[r2SCAN+rVV10] KCu2TaSe4 [Ama2, no. 40]: E_form = -0.83 eV atom⁻¹
[r2SCAN+rVV10] Tl2HgSiSe4 [I-42m]: E_form = -0.47 eV atom⁻¹
[r²SCAN] L21 Ni2HfAl: E_form = -0.64 eV atom⁻¹ [experiment: formation enthalpy = -232.8 kJ/mol (high-temperature direct synthesis calorimetry)]
[r2SCAN+rVV10] Cs2KYCl6 [Fm-3m, no. 225]: E_form = -2.54 eV atom⁻¹
[r²SCAN] L21 Fe2NbAl: E_form = -0.22 eV atom⁻¹
[HSE06] NaInO2 [R-3m, no. 166]: E_form = -1.68 eV atom⁻¹
[r2SCAN+rVV10] Na4BeAs2 [R-3m, no. 166]: E_form = -0.51 eV atom⁻¹
[PBE] ZrAl [P4/mmm, no. 123]: E_form = -0.44 eV atom⁻¹ [experiment: ZrAl (Cmcm): formation enthalpy = -106 kJ/mol (Knudsen effusion)]
[HSE06] RbTlO2 [R-3m, no. 166]: E_form = -0.90 eV atom⁻¹
[r²SCAN] Li3LaAs2 [P-3m1, no. 164]: E_form = -1.18 eV atom⁻¹
[r²SCAN] LiZnP [P4/nmm, no. 129]: E_form = -0.56 eV atom⁻¹
[r2SCAN+rVV10] K4ZnP2 [R-3m, no. 166]: E_form = -0.52 eV atom⁻¹
[r2SCAN+rVV10] trirutile Li2GeF6: E_form = -3.01 eV atom⁻¹
[r²SCAN] Nb4NiSi [P4/mcc, no. 124]: E_form = -0.40 eV atom⁻¹
[r2SCAN+D4] alpha-HfNBr: E_form = -1.94 eV atom⁻¹
[r²SCAN] double perovskite Ba2YBiO6 [Fm-3m, no. 225]: E_form = -2.67 eV atom⁻¹
[r²SCAN] Zr2AuH2 [I4/mmm, no. 139]: E_form = -0.57 eV atom⁻¹
[HSE06+D3] half-Heusler ScPtSb: E_form = -1.41 eV atom⁻¹
[r2SCAN+rVV10] ZrAs [Fm-3m]: E_form = -1.29 eV atom⁻¹
[r²SCAN] HfBeSi [P63/mmc]: E_form = -0.68 eV atom⁻¹
[r²SCAN] NaZnP [P4/nmm, no. 129]: E_form = -0.53 eV atom⁻¹
[r²SCAN] half-Heusler LiAlSi: E_form = -0.25 eV atom⁻¹
[r²SCAN] γ-TiAl [P4/mmm, no. 123]: E_form = -0.44 eV atom⁻¹ [experiment: formation enthalpy = -72.7 kJ/mol, or -0.377 eV per atom]
[r²SCAN] LiSiB [F-43m, no. 216]: E_form = -0.18 eV atom⁻¹